Computed values

NaI [Fm-3m] was studied in PBE, where its elastic constant C44 equals 6.98 GPa, its Poisson's ratio (Hill average) equals 0.268, its longitudinal speed of sound in a polycrystal equals 2.712 km/s, its transverse speed of sound in a polycrystal equals 1.528 km/s and its elastic Debye temperature equals 154.9 K. Measurements on it find a C44 of 7.4 GPa (NaCl structure, single crystal, 298 K, adiabatic, ultrasonic), a Poisson's ratio of 0.28 (single crystal, 300 K, isotropic average of handbook single-crystal elastic constants), a longitudinal speed of sound of 2.72 km/s (298 K), a transverse speed of sound of 1.518 km/s (NaCl structure, polycrystal, derived from elastic constants and density, VRH average) and a Debye temperature of 156.1 K (NaCl structure, from elastic constants).
Within PBEsol, HgS [Cmc21, orthorhombic] is found to have a volume of 26 Å³ per atom. In experiments on HgS (F-43m), the volume is 25.05 Å³/atom (diffraction).
Within GLLB-SC, AlB2N3 [I-4m2] (+1% biaxial strain in the (100) plane) is found to have a computed smallest direct gap of 5.679 eV.
rock-salt LaP [Fm-3m] was studied in rev-vdW-DF2 (remark: doubtful), where its density of states within about 0.2 eV of the Fermi level equals 0.110 states/eV per atom.
Within PBE, fluorite-type LaH2 [Fm-3m] (+1% biaxial strain in the (001) plane) (remark: without LO-TO splitting) is found to have a highest zone-center phonon of 927 cm⁻¹.
LiPt5 [P6/mmm, hexagonal] was studied in r2SCAN, where its density of states within about 0.2 eV of the Fermi level equals 0.627 states/eV per atom, its shear modulus (Hill average) equals 72.68 GPa, its Young's modulus (Hill average) equals 192.0 GPa, its elastic constant C11 equals 245.5 GPa, its elastic constant C12 equals 118.2 GPa and its elastic constant C13 equals 129.4 GPa.
Within PBEsol, sphalerite-type CdTe (+1% biaxial strain in the (001) plane) is found to have a computed smallest direct gap of 0.576 eV. Experimentally, unstrained CdTe (β, F-43m) has a band gap of 1.44 eV (300 K).
cubic diamond (C) (+1.6% biaxial strain in the (001) plane) was studied in PET-OMat-S (machine-learned potential), where its volume equals 6 Å³ per atom. Experiment gives unstrained C (Fd-3m) a volume of 5.67 Å³/atom (293 K, diffraction).
Within PBEsol, Al3BN2P2 [P-4m2, tetragonal] is found to have a bulk modulus of 152 GPa.
Within PBEsol, wurtzite GaN [P63mc, hexagonal] (at 9 GPa) is found to have a change in volume of -4.193 %.
Within PET-OMAD-S (machine-learned potential), ordered K1.75Na0.25S [P-43m, cubic] is found to have a shear modulus (Hill average) of 9.73 GPa, a Young's modulus (Hill average) of 25.32 GPa, a highest zone-centre vibration of the computed cell of 193.4 cm⁻¹, an energy of mixing from Na2S and K2S in the Fm-3m structure of 17.03 meV/atom, a Poisson's ratio (Hill average) of 0.302 and a longitudinal speed of sound in a polycrystal of 4.296 km/s.
rock-salt CaSe [Fm-3m, cubic] was studied in LDA, where its elastic constant C44 equals 28.65 GPa, its Poisson's ratio (Hill average) equals 0.230, its longitudinal speed of sound in a polycrystal equals 5.152 km/s, its transverse speed of sound in a polycrystal equals 3.050 km/s and its elastic Debye temperature equals 347.4 K.
zinc-blende CSi was studied in PBEsol, where its mean lattice thermal conductivity at 300 K equals 465.0 W/(m K) and its mean lattice thermal conductivity at 300 K with a single isotope of each element equals 542.6 W/(m K). When it is measured, the thermal conductivity is 4.9 W/(cm K) (β).
CaCuSe2 [P4/mmm, tetragonal] was studied in LDA (remark: without LO-TO splitting), where its highest zone-center phonon equals 261 cm⁻¹.
ordered In0.5Al0.5P [P-4m2, tetragonal] was studied in LDA, where its volume equals 22 Å³ per atom.
Within LDA, A7 Sb (at 1 GPa) (remark: doubtful) is found to have a density of states within about 0.2 eV of the Fermi level of 0.074 states/eV per atom.